C10H7I2NO3S (P-1, no. 2) was studied in HSE06+D3, where its mean atomic volume equals 13.6 Å3/atom.
Within r2SCAN, Ag5Au3 (Amm2) is found to have a formation energy per atom of -0.04 eV per atom.
Within r2SCAN+rVV10, C54 titanium digermanide (Fddd, no. 70) (under uniaxial strain of +3% in the [100] direction) is found to have a density of states within about 0.2 eV of the Fermi energy of 0.328 states/eV per atom, a total energy per atom referenced to zero strain of 9.188 meV/atom and a tension-positive uniaxial stress of 6.179 GPa.
Within r2SCAN, SnThTe3 (P21/m, no. 11) is found to have a mean atomic volume of 34.8 Å3/atom.
Within PBEsol, ScCo2 (Fd-3m) (spins ferromagnetic) is found to have a formation energy per atom of -0.37 eV per atom. When ScCo2 (Fd-3m) is measured, the formation enthalpy is -97.49 kJ/mol (powder, direct synthesis calorimetry).
Within HSE06, InZr3N2 (P63/mmc, no. 194) (at 16 gigapascals) is found to have a density of states within about 0.4 eV of the Fermi energy of 0.371 states/eV per atom.
Within PBEsol, Rb2AsGeH (P21/m, no. 11) (remark: doubtful: the gap is so narrow that the bands may be inverted) is found to have an orientationally averaged effective hole mass (harmonic average) of 0.265 mₑ.
Within r2SCAN, SrGeS2 (P4/mmm, no. 123) is found to have a formation energy per atom of -1.21 eV per atom.
Within PET-OMat-S+D3(BJ) (machine-learned potential), K2Li2HfS4 (C2/m) (+1.12% shear strain between [010] and [001]) is found to have a total energy per atom referenced to zero strain of 0.136 meV/atom and a σ_shear of 0.189 GPa.
rhombohedral aluminium carbide (R-3m, no. 166) (+1.12% shear deformation between [0001] and [11-20]) was studied in HSE06, where its calculated band gap equals 2.15 eV. Experimentally, unstrained Al4C3 (R-3m) has a band gap of 2.3 eV (single crystal, optical absorption).
Ba3GeO5 (P-43m, no. 215) was studied in MACE-MPA-0 (machine-learned potential), where its bulk modulus K equals 68 GPa.
Ge2H8N2 (P21/c) was studied in DD-RSH-CAM, where its calculated min. direct gap equals 5.899 eV.
Rh4VMg3 (R-3m, no. 166) was studied in vdW-DF3-opt1, where its calculated band gap equals 0.00 eV.
Na5InF8 (R-3m) (started as C2/m) was studied in PET-MAD-S 1.6 (machine-learned potential), where its formation energy per atom equals -2.93 eV per atom.
Within rev-vdW-DF2, MnCr3Se8 (R-3m, no. 166) ((0001) biaxial strain, ε = -3%) is found to have a unit cell dimension a of 6.715 Å, a c lattice constant of 18.44 Å, a theoretical density of 5.830 g/cm^3, a mean distance to the closest neighbouring atom of 2.457 Å, a shortest Se–X distance (X in the first shell) of 2.453 Å and a largest Se–ligand distance in the first coordination shell of 2.467 Å.
In4AlP4As (I-4m2) was studied in MACE-MPA-0 (machine-learned potential) (remark: without LO-TO splitting), where its ω_max(Γ) equals 384 1/cm.
Au2ZnSiSe2Te2 (C2) was studied in r2SCAN, where its calculated min. direct gap equals 1.303 eV.
Within r2SCAN+D3(BJ), Hg4SrGe3 (P4/mmm, no. 123) is found to have a density of states within about 0.2 eV of the Fermi energy of 0.242 states/eV per atom.
Within PBEsol, Mg8SSe7 (P3m1) (-3% biaxial strain in the (0001) plane) is found to have an average electron effective mass of 0.20 mₑ.
Au2InSb (P4/mmm) was studied in optB88-vdW, where its mean atomic volume equals 24.0 Å3/atom.
Within r2SCAN, Pd2CoNiSb8 (P-1) (-0.75% biaxial strain in the (001) plane) is found to have a unit cell dimension a of 6.299 Å, a unit-cell edge length b of 6.356 Å, a c lattice constant of 6.440 Å, a theoretical density of 8.404 g/cm^3, a mean distance to the closest neighbouring atom of 2.558 Å and a shortest Sb–X distance (X in the first shell) of 2.507 Å.
Ni3Sb (P63/mmc, no. 194) (at 10 gigapascals) was studied in r2SCAN, where its density of states within about 0.2 eV of the Fermi energy equals 0.692 states/eV per atom.
Hg4MgS2Se3 (R3m, no. 160) was studied in r2SCAN, where its formation energy per atom equals -0.48 eV per atom.
Within HSE06, SnRh2Ba (R-3m, no. 166) is found to have a density of states within about 0.2 eV of the Fermi energy of 0.351 states/eV per atom and a mean Fermi speed of 6.266 10⁵ m/s.
Within PBEsol, ScAgMgSe3 (Cm, no. 8) (lattice fixed to that of MgAgGaSe3) is found to have an average electron effective mass of 1.59 mₑ.
Within PBEsol, Ge2CdS2Te (P-3m1) is found to have an orientationally averaged effective hole mass (harmonic average) of 0.434 mₑ.
C10H10Cl4N2Pt (C2/m) (at 2 GPa) was studied in HSE06+D3(BJ), where its mean atomic volume equals 10.5 Å3/atom. Measurements on C10H10Cl4N2Pt (C2/m) at ambient pressure find a volume of 11.74 Å³/atom (173 K, diffraction).
VWNb2S8 (Cmmm, no. 65) was studied in r2SCAN+rVV10, where its net magnetic moment μ equals 0.15 μB per atom.
Within LDA, Ag3MnTi4 (P4/mmm, no. 123) (remark: doubtful) is found to have a formation energy per atom of -0.09 eV per atom.
Within r2SCAN, WMo3Zr2O16 (P1, no. 1) ((001) biaxial strain, ε = +0.5%) is found to have a mean atomic volume of 13.1 Å3/atom.
lithium tetraselenophosphate (Pmn21, no. 31) ((010) biaxial strain, ε = -0.8%) was studied in rMS-RPBEl (remark: doubtful), where its average electron effective mass equals 0.70 mₑ.
Within PBEsol, TiTa2Si3C6 (P3m1, no. 156) ((11-20) biaxial strain, ε = +3%) is found to have a mean atomic volume of 12.5 Å3/atom.